Simulation summary

| Compound | Symmetry | Case | Method | Remark | Result | experiment |
|---|---|---|---|---|---|---|
| orthorhombic O2SZn3 | #36 | - | r2SCAN+rVV10 | - | energy of formation -1.39 eV per atom | - |
| inverse perovskite BaH3Li | - | - | r²SCAN | - | net moment 0.00 μB per atom | - |
| orthorhombic O2Sn3 | #67 | - | r2SCAN+rVV10 | - | energy of formation -1.00 eV per atom | - |
| trigonal Cr2S5Sn2 | #164 | - | r2SCAN+rVV10 | the magnetic order is undecided | largest atomic moment 2.74 μB; magnetisation 0.38 T; size of the spin polarisation at Fermi level 22 %; lead of parallel spins over the best other order 3 meV per magnetic atom | - |
| orthorhombic IrReTi2 | #63 | - | r²SCAN | - | net moment 0.00 μB per atom | - |
| orthorhombic Ag3O4V | #63 | - | HSE | - | energy of formation -1.14 eV per atom | - |
| tetragonal MnZn | #123 | without spin polarization | r²SCAN | - | volume 11.9 Å³ per atom | MnZn (Pm-3m): volume 14.47 Å³/atom (diffraction) |
| (1 2 0)-oriented orthorhombic GeLa2MgO6 surface | #43 | - | r²SCAN | - | surface energy 1.35 J/m² | - |
| orthorhombic La5Mn3N8 | #47 | - | r²SCAN | - | bulk modulus 148 GPa | - |
| orthorhombic CuO6Ru2 | #71 | - | r2SCAN+U | - | bulk modulus 197 GPa | - |
| Ti5VCrBi | Pmm2 | - | r²SCAN | - | largest atomic moment 3.14 μB; magnetisation 0.00 T; size of the spin polarisation at Fermi level 0.00 % | - |
| monoclinic CrHf31N16 | #6 | double counting: following, bands: pbesol, kelvin: 600 | PBEsol+DMFT at 600 K, paramagnetic | - | paramagnet's gap by DMFT 0.0 eV; mass enhancement by DMFT 1.17; electronic heat capacity coefficient γ by DMFT, per formula unit 49.5 mJ/(mol K²); lasting local moment by DMFT 1.49 μB; instantaneous local moment by DMFT 2.63 μB | - |
| (1 0 0)-oriented tetragonal La2NiO4 surface | #138 | - | r2SCAN+U | - | surface energy 1.10 J/m² | - |
| Hf3PtC2 | C2/m | - | r²SCAN | - | density 14.22 g/cm³; cohesive energy 7.72 eV/atom; states at Fermi level 0.303 per eV per atom | - |
| hexagonal CrN3Nb2 | #189 | - | r²SCAN | - | net moment 0.00 μB per atom | - |
| tetragonal Al4PdPt6Y | #139 | - | r²SCAN | - | energy of formation -1.08 eV per atom | - |
| monoclinic Ba3N4Sn3 | #4 | - | r²SCAN | - | net moment 0.00 μB per atom | - |
| monoclinic MnPd | #14 | - | r²SCAN | - | shear modulus 42 GPa; Young's modulus 115 GPa | - |
| U4Co4GaAl | P4/m | - | r²SCAN | - | energy of formation -0.16 eV per atom | - |
| W4Si3 | P4mm | - | r²SCAN | - | energy of formation -0.20 eV per atom | - |
| cubic GaMnRuTi | #216 | - | r2SCAN+rVV10 | - | bulk modulus 149 GPa | - |
| V5O12 | I-4 | - | r²SCAN | - | energy of formation -2.47 eV per atom | - |
| cubic N6Ta3Ti | #206 | - | r²SCAN | - | volume 11.4 Å³ per atom | - |
| orthorhombic HfLaO5Sc | #19 | - | r²SCAN | - | net moment 0.00 μB per atom | - |
| RbF | I41/amd | - | HSE | - | calculated least direct gap 7.72 eV | RbF (NaCl structure, Fm-3m): band gap 10.3 eV |
| rhombohedral F23H6Li6O3V3Zn | #146 | - | HSE | - | energy of formation -2.52 eV per atom | - |
| triclinic MgSO3·5H2O | #1 | - | the RPA on the volume (on r2SCAN's orbitals) | - | volume by the RPA 8.37 Å³ per atom | - |
| rhombohedral BiKO6OsSc | #146 | - | HSE | - | volume 13.2 Å³ per atom | - |
| triclinic C2O5Rh | #2 | - | r2SCAN+rVV10 | - | energy of formation -1.17 eV per atom | - |
| monoclinic C4I5K4Pt2Rb5 | #12 | - | r2SCAN+rVV10 | - | shear modulus 10 GPa; Young's modulus 25 GPa | - |
| cubic MgTe | #223 | - | HSE | - | calculated band gap 3.03 eV | MgTe (zincblende, F-43m): band gap 3.4 eV (direct, low temperature) |
| cubic AgF3Ge | #205 | - | r²SCAN | - | net moment 0.00 μB per atom | - |